First-principles data

Q: What does r2SCAN-L give for Hf<sub>9</sub>TiN<sub>4</sub> (space group No. 2) (close pair)?
A: The density of states within about 0.4 eV of the Fermi level is 0.562 states/eV per atom.

Q: What does HSE12s give for oxygen substituting for nitrogen (O<sub>N</sub>) (site 1 of 3) in Zr<sub>6</sub>N<sub>5</sub> (space group No. 12) (1 in 15)?
A: The density of states within about 0.4 eV of the Fermi level is 0.333 states/eV per atom.

Task: estimate the DFT-r2SCAN result for NbRuIr2 (space group P4/mmm).
Answer: density of states within about 0.4 eV of the Fermi level 0.658 states/eV per atom

Q: What does DFT-HSE06 give for lead substituting for tin (Pb<sub>Sn</sub>) in HfRh<sub>6</sub>Sn (space group No. 123) (1 in 4)?
A: The density of states within about 0.4 eV of the Fermi level is 0.488 states/eV per atom.

Task: estimate the r2SCAN+SOC result for Yb2CdS4 (space group I41/amd).
Answer: density of states within about 0.4 eV of the Fermi level 2.564 states/eV per atom

Q: What does DFT-PBEsol give for tungsten substituting for platinum (W<sub>Pt</sub>) in L12 Fe<sub>3</sub>Pt (space group No. 221) (1 in 8)?
A: The density of states within about 0.4 eV of the Fermi level is 1.262 states/eV per atom, the spin polarisation near the Fermi level is -19.96 %, the net spin moment of the cell is 59.06 μB and the largest spin moment on one atom is 2.536 μB.

Q: What does DFT-PBEsol give for silicon substituting for germanium (Si<sub>Ge</sub>) in YRu<sub>2</sub>Ge<sub>2</sub> (space group No. 139) (1 in 10)?
A: The density of states within about 0.4 eV of the Fermi level is 0.550 states/eV per atom.

Q: What does r2SCAN+rVV10 give for scandium substituting for iron (Sc<sub>Fe</sub>) in isoferroplatinum (FePt<sub>3</sub>) (1 in 8) (remark: not the ground state)?
A: The density of states within about 0.4 eV of the Fermi level is 0.712 states/eV per atom, the spin polarisation near the Fermi level is -23.01 %, the net spin moment of the cell is 34.47 μB and the largest spin moment on one atom is 3.626 μB.

Q: What does DFT-HSE06 give for Pb substituting for Sn in MgAg2Sn (space group P4/mmm) (1 in 8)?
A: The density of states within about 0.4 eV of the Fermi level is 0.257 states/eV per atom.

Q: What does DFT-PBEsol give for Hf substituting for Al (12-fold site) in Fe5Al8 (space group I-43m) (1 in 16)?
A: The density of states within about 0.4 eV of the Fermi level is 0.649 states/eV per atom, the spin polarisation near the Fermi level is -45.97 %, the net spin moment of the cell is 13.69 μB and the largest spin moment on one atom is 1.762 μB.

Q: What does DFT-PBEsol give for gadolinium substituting for lanthanum (Gd<sub>La</sub>) in La<sub>2</sub>Ir<sub>4</sub>Sn<sub>3</sub>Sb (space group No. 21) (1 in 6)?
A: The density of states within about 0.4 eV of the Fermi level is 0.596 states/eV per atom, the spin polarisation near the Fermi level is -15.44 %, the net spin moment of the cell is 7.033 μB and the largest spin moment on one atom is 6.986 μB.

Task: estimate the SOGGA11 result for a neutral vacancy on the nickel sublattice (V<sub>Ni</sub>) (next to 4 Mn, 4 Ni and 4 Pt) in Mn<sub>2</sub>FePt<sub>2</sub>Ni<sub>7</sub> (space group No. 65) (24-atom cell).
Answer: density of states within about 0.4 eV of the Fermi level 1.080 states/eV per atom, spin polarisation near the Fermi level -3.77 %, net spin moment of the cell 27.95 μB and largest spin moment on one atom 3.351 μB

Q: What does r2SCAN+rVV10 give for Ba2LaCo2TaO8 (space group P4/mmm)?
A: The density of states within about 0.4 eV of the Fermi level is 0.133 states/eV per atom, the spin polarisation near the Fermi level is -39.77 % and the largest spin moment on one atom is 2.392 μB.

Q: What does r2SCAN+SOC give for a neutral Y vacancy (next to 1 Ge, 2 S and 3 Se) in Y6Ge2Se3S (space group P-1) (36-atom cell)?
A: The density of states within about 0.4 eV of the Fermi level is 0.218 states/eV per atom.

Q: What does DFT-PBEsol give for a neutral vacancy on the nickel sublattice (V<sub>Ni</sub>) (13-fold site) in Ni<sub>6</sub>BSi<sub>2</sub> (space group No. 157) (27-atom cell)?
A: The density of states within about 0.4 eV of the Fermi level is 0.483 states/eV per atom.

Q: What does DFT-r2SCAN give for a neutral vacancy on the lanthanum sublattice (V<sub>La</sub>) in LaFe (space group No. 194) (32-atom cell)?
A: The density of states within about 0.4 eV of the Fermi level is 0.897 states/eV per atom, the spin polarisation near the Fermi level is -20.59 %, the net spin moment of the cell is 20.82 μB and the largest spin moment on one atom is 1.854 μB.

Q: What does DFT-PBEsol give for Pd<sub>12</sub>AgSn<sub>3</sub> (space group No. 123)?
A: The density of states within about 0.4 eV of the Fermi level is 0.706 states/eV per atom.

Q: What does optB88-vdW give for CsCl-type ruthenium monosilicide?
A: The density of states within about 0.4 eV of the Fermi level is 0.156 states/eV per atom.

Q: What does BEEF-vdW give for Y<sub>2</sub>Cu<sub>4</sub>GaAl<sub>3</sub> (space group No. 115)?
A: The density of states within about 0.4 eV of the Fermi level is 0.499 states/eV per atom.

Task: estimate the DFT-PBEsol result for neutral copper on the palladium site (Cu<sub>Pd</sub>) (site 3 of 3) in Pd<sub>5</sub>CuGa<sub>6</sub> (space group No. 12) (36-atom cell) (remark: doubtful: the average over energy may be far from the value at the Fermi level itself, and can even change the other way).
Answer: density of states within about 0.4 eV of the Fermi level 0.291 states/eV per atom

Q: What does r2SCAN+D3(BJ) give for indium substituting for scandium (In<sub>Sc</sub>) (site 2 of 2) in Sc<sub>6</sub>SiSe<sub>3</sub>S<sub>2</sub> (space group No. 12) (1 in 18)?
A: The density of states within about 0.4 eV of the Fermi level is 0.443 states/eV per atom.

Q: What does PBEsol+SOC give for L10 iron platinum?
A: The density of states within about 0.4 eV of the Fermi level is 0.809 states/eV per atom, the largest spin moment on one atom is 2.811 μB and the largest orbital moment on one atom, in size is 0.063 μB.
Experimentally, it has an ordered moment of 2.8 μB (for Fe, by neutron diffraction, on a bulk sample).

Q: What does HSEsol give for Nb substituting for Mo in MoIr3 (space group P63/mmc) (16.7% Nb)?
A: The density of states within about 0.4 eV of the Fermi level is 0.433 states/eV per atom.

Task: estimate the DFT-HSE06 result for Cd substituting for Ca in Ca2CuO3 (space group Immm) (1 in 10).
Answer: density of states within about 0.4 eV of the Fermi level 0.097 states/eV per atom